At the PBE level, LiNbO3-type ZnTiO3 [R3c] shows a volume of 10.6 Å³/atom.
At the GW (G0W0 from PBE) level, Y2SSe2 [P-6m2] (+1% biaxial strain in the (0001) plane) shows a computed band gap of 2.13 eV.
According to PBE+U, KCoZn3F9 [Cc] has an energy of formation of -2.58 eV/atom.
According to PBEsol, ordered Na0.5Li0.5Se [P3m1] (50% unlike-species pairs, P3m1 ordering) has a lattice constant a of 4.418 Å, a lattice constant c of 10.38 Å, a density of 3.556 g/cm³ and a mean distance to the nearest neighbour of 2.651 Å.
According to HSE06, Rb2Au2Ti2PN3 [Fmm2] has a computed band gap of 1.28 eV.
According to PBE, MgCo6Ge3Si3 [P-6m2] (-2.4% isotropic strain within the (0001) plane) has a strain normal to the (0001) plane of 1.101 %.
At the PBEsol level, Cs2ThF6 [P-62m] shows a shear modulus (Hill average) of 17.36 GPa, a Young's modulus (Hill average) of 46.03 GPa, an elastic constant C11 of 65.15 GPa, an elastic constant C12 of 35.95 GPa and an elastic constant C13 of 21.29 GPa.
According to PBE, Sr2ZrTiO6 [P4/mmm] (at p = 5 GPa) has a mean electron mass of 0.61 m_e.
According to SCAN, LuGaO3 [P63/mmc] (in the LuAlO3 lattice) has a mean electron mass of 0.34 m_e.
At the MACE-MPA-0+D3(BJ) (machine-learned potential) level, GaVO4 [Cmmm] shows a volume of 10.1 Å³/atom.
According to r2SCAN, InP (under uniaxial strain of -2.25% in the [110] direction) has a lowest optical phonon at the zone centre (negative if imaginary) of 296.3 cm⁻¹.
According to PBE, ZrPtP2Cl2 [P2/m] has a computed band gap of 0.00 eV.
At the MACE-MPA-0 (machine-learned potential) level, ordered RuGe0.5Si0.5 [P21] (under uniaxial strain of +1.6% in the [010] direction) shows an energy relative to the unstrained cell of 1.784 meV/atom and a uniaxial stress, positive in tension of 2.497 GPa.
At the LDA level, Mg4SSeTe2 [P-42m] (+0.5% isotropic strain within the (001) plane) shows a volume of 27.6 Å³/atom.
According to PW91, B1 TaC has an energy of formation of -0.71 eV/atom. In experiments on it, the formation enthalpy is -34.1 kcal/mol, or -0.739 eV/atom (298.15 K).
According to r2SCAN, Ba2LaSbO6 [R-3] has a mean electron mass of 0.66 m_e.
According to MACE-MPA-0 (machine-learned potential), TaWC2 [Pmm2] has an energy of formation of -0.22 eV/atom.
At the PBEsol level, cubic BaZrO3 (in the SrZrO3 lattice) shows a shear modulus (Hill average) of 108.5 GPa, a Young's modulus (Hill average) of 274.3 GPa, an elastic constant C11 of 382.4 GPa, an elastic constant C12 of 99.24 GPa and an elastic constant C44 of 90.72 GPa. In the lab, unstrained BaZrO3 (Pm-3m) shows a shear modulus of 97.2 GPa (polycrystal, 96% dense, 298 K) and a Young's modulus of 240.5 GPa (polycrystal, 96% dense, 298 K).
At the PET-OMAD-S (machine-learned potential) level, SnO2 [C2221] shows a volume of 22.3 Å³/atom. Experiment gives SnO2 (P42/mnm) a volume of 11.97 Å³/atom (diffraction).
At the r2SCAN level, ordered In0.25Ga0.75P [P3m1] shows a hole mass (harmonic mean over directions) of 0.353 m_e.
At the GW (G0W0 from PBE) level, AlN [P63/mmc] (at p = 2 GPa) shows a computed band gap of 2.92 eV. Experiment gives AlN (phase not stated) at ambient pressure a band gap of 6.2 eV (extrapolated to 0 K, Varshni fit).
According to HSE06@PBE, MgZnO2 [P3m1] (P3m1 order with 33% unlike pairs) has a computed band gap of 3.26 eV. In experiments on Mg0.5Zn0.5O (alloy), the band gap is 4.5 eV (film).
At the PBE level, MgZnS2 [R3m] shows a volume of 21.6 Å³/atom.
According to MS2, ordered Sc0.5In0.5N [P4/mmm] (at p = 3 GPa) has a computed band gap of 0.71 eV.
According to PBEsol, a sheet of Sb2Te3 has a mean electron mass of 0.10 m_e.
According to PBEsol, MgZrAgTl [F-43m] has a lowest optical phonon at the zone centre (negative if imaginary) of 96.49 cm⁻¹.
At the EAM (force field) level, Fe2Co3Cu3 [P4mm] (+3.6% isotropic strain within the (001) plane) shows an energy relative to the unstrained cell of 5.261 meV/atom and a mean in-plane stress, positive in tension of 1.599 GPa.
At the RPBE level, Hf2Ti3N5 [R-3m] (+2% biaxial strain in the (0001) plane) shows a density of states within about 0.2 eV of the Fermi level of 0.398 states/eV per atom.
At the PBEsol level, Ag2Cu2Al [R3m] (under uniaxial strain of +3.6% in the [0001] direction) (remark: doubtful) shows a mean transverse strain of -1.029 %.
At the PBEsol level, YCuSe2 [P21/c] shows a hole mass (harmonic mean over directions) of 0.292 m_e.
According to TPSS, a sheet of InSe (in-plane ε_xx = ε_yy = +0.75%) has an ionization energy of 5.98 eV.
According to PBEsol, GeHf3C3Sn [P3m1] (at p = 6 GPa) has a volume of 16.8 Å³/atom.